{"formula": "KMnO2", "sg": "P-4m2, tetragonal", "xc": "r2SCAN meta-GGA", "volume [Å³ per atom]": 18.0}
{"formula": "La2MgZrO6", "sg": "R-3, rhombohedral", "xc": "r2SCAN meta-GGA", "calculated band gap [eV]": 4.76}
{"formula": "YGa", "sg": "Cmcm, orthorhombic", "xc": "r2SCAN meta-GGA", "density [g/cm³]": 5.51, "cohesive energy [eV/atom]": 4.24, "states at Fermi level [per eV per atom]": 0.53}
{"formula": "cobalt oxyfluoride (CoOF)", "sg": "Pmn21, orthorhombic", "xc": "r2SCAN+U", "largest atomic moment [μB]": 2.82, "magnetisation [T]": 0.00, "lead of parallel spins over the best other order [meV per magnetic atom]": -233}
{"formula": "joegoldsteinite (manganese thiochromite)", "xc": "r2SCAN meta-GGA", "density [g/cm³]": 3.70, "energy above competing phases [meV/atom]": -43, "cohesive energy [eV/atom]": 4.25}
{"formula": "stannite-type Ag2ZnGeS4", "xc": "r2SCAN meta-GGA", "magnetic moment [μB per atom]": 0.00}
{"formula": "NiFeOF3", "sg": "Pmn21, orthorhombic", "xc": "r2SCAN+U", "magnetic moment [μB per atom]": 0.00}
{"formula": "CaY2ZrO6", "sg": "R3, rhombohedral", "case": "pH: 7", "xc": "a Pourbaix diagram (r2SCAN, with tabulated energies of ions and oxides)", "driving force to decompose in water at pH 7 and 1.23 V [eV per atom]": 0.25, "share of its atoms other than O and H that dissolve or leave as gas at pH 7 and 1.23 V [%]": 75, "volume of the solids with oxygen that it turns into at pH 7 and 1.23 V, over its own": 0.3}
{"formula": "Tl2Zr(BO3)2", "sg": "R-3m, rhombohedral", "xc": "r2SCAN+rVV10", "density [g/cm³]": 6.68, "energy above competing phases [meV/atom]": 0, "cohesive energy [eV/atom]": 6.15}
{"formula": "LiZnSbO4", "sg": "Imma, orthorhombic", "xc": "r2SCAN meta-GGA", "density [g/cm³]": 5.34, "energy above competing phases [meV/atom]": 37, "cohesive energy [eV/atom]": 4.18}
{"formula": "Mn2SiO4", "sg": "Fddd", "xc": "HSE06 hybrid DFT", "magnetic moment [μB per atom]": 0.00}
{"formula": "LaCoO3", "sg": "R-3c", "lab value": "density = 7.3 g/cm³ (perovskite, from unit-cell volume)", "xc": "r2SCAN+U", "density [g/cm³]": 7.12, "energy above competing phases [meV/atom]": -25}
{"formula": "Cu2Mn3Te4", "sg": "P-42m", "xc": "r2SCAN+rVV10", "largest atomic moment [μB]": 4.33, "magnetisation [T]": 0.25, "lead of parallel spins over the best other order [meV per magnetic atom]": -176}
{"formula": "scheelite-type NaIO4", "sg": "I41/a", "case": "compare: mixture", "lab value": "volume = 14.18 Å³/atom (diffraction), formation enthalpy = -429.3 kJ/mol (298.15 K)", "xc": "DFT-LDA", "volume in LDA [Å³ per atom]": 12.83, "formation energy in LDA [eV per atom]": -0.866}
{"formula": "CsCl-type MgPd", "xc": "r2SCAN meta-GGA", "density [g/cm³]": 6.91, "energy above competing phases [meV/atom]": -78, "cohesive energy [eV/atom]": 3.62, "states at Fermi level [per eV per atom]": 0.40}
{"formula": "LiCr2F6", "sg": "P-31c, trigonal", "xc": "DFT (PBE)", "magnetic moment [μB per atom]": 0.78}